DFT results

[DFT-PBEsol] Fe2CoGe (F-43m): total magnetic moment per atom = 1.2 Bohr magnetons per atom [measured: saturation moment per atom 1.25 μB (polycrystal, 5 K, SQUID magnetometry at 5 T)]